Formula, Case, Functional, Calculated band gap [eV], experiment
ZnTe, +2.4% biaxial strain in the (001) plane, BLYP+D3, 0.86, unstrained ZnTe (F-43m): band gap 2.26 eV